DFT results

r2SCAN+rVV10 predicts that WPt4SSe9 (P3m1) has an energy of formation of -0.41 eV/atom.
PBE0 gives Al3GaN3P (Cm) a calculated band gap of 1.92 eV.
DFT-r2SCAN predicts that Zr3Ru2Pt (P4/mmm) has a volume of 17.8 Å³/atom.
DFT-HSE06 predicts that Hf2CN4 (P-3m1) (+1% (0001) biaxial strain) has a lattice constant a of 3.556 Å, a lattice constant c of 7.971 Å, a density of 8.085 g/cm³, a mean distance to the nearest neighbour of 1.725 Å, a shortest distance from Hf to its first shell of neighbours of 2.102 Å and a longest distance from Hf to its first shell of neighbours of 2.145 Å.
PET-MAD-S 1.6+D3(BJ) (machine-learned potential) gives CuIn3P2Te2 (P-4m2) a lowest optical phonon at the zone centre (negative if imaginary) of 46.69 cm⁻¹.
AM05 gives V4CrMn3 (P4/mmm) a calculated band gap of 0.00 eV.
v2-sregTM predicts that CeSi2 (I41/amd) (at the lattice parameters of PuSi2) has a density of states within about 0.2 eV of the Fermi level of 1.373 states/eV per atom.
SevenNet-0 (machine-learned potential) predicts that YRh6Ge4 (P-6m2) has a lowest optical phonon at the zone centre (negative if imaginary) of 75.70 cm⁻¹.
DFT-PBEsol gives K3Mg2F7 (I4/mmm) (-2% (001) biaxial strain) a volume of 13.5 Å³/atom.
MACE-MPA-0 (machine-learned potential) gives Pt2Ni3Pb4 (P3m1) (remark: without LO-TO splitting) a top optical phonon of 205 cm-1.
DFT-PBEsol predicts that ZrTi2Pt3Si3 (P3m1) (-1% biaxial strain in the (0001) plane) has a hole mass (harmonic mean over directions) of 0.675 m_e, an energy relative to the unstrained cell of 3.554 meV/atom and a mean in-plane stress, positive in tension of -3.215 GPa.
When unstrained Co2B (tetragonal I4/mcm) is measured, the ordered moment is 0.76 μB (for Co, magnetization). PBEsol+SOC predicts that Co2B (I4/mcm) (uniaxial strain ε = +1% along [110]) has a density of states within about 0.2 eV of the Fermi level of 1.085 states/eV per atom, a largest spin moment on one atom of 0.924 μB and a largest orbital moment on one atom, in size of 0.037 μB.